{"compound": "scandium silicide ScSi2", "space_group": "Cmcm", "method": "OFR2", "calculated band gap [eV]": 0.00}
{"compound": "NaMg2InSe4", "space_group": "C2", "method": "HSE06", "calculated band gap [eV]": 2.66}
{"compound": "Sn3S2Te4", "space_group": "P3m1", "system": "on the lattice of Zr3S2Te4", "method": "HSE06+D3(BJ)", "calculated band gap [eV]": 0.00}
{"compound": "iron selenide Fe3Se4", "space_group": "P63/m", "system": "with the lattice vectors of Ti3Se4", "expt.": "unstrained Fe3Se4 (C2/m): band gap = 0 eV (metallic, no gap)", "method": "SCAN+rVV10", "calculated band gap [eV]": 0.00}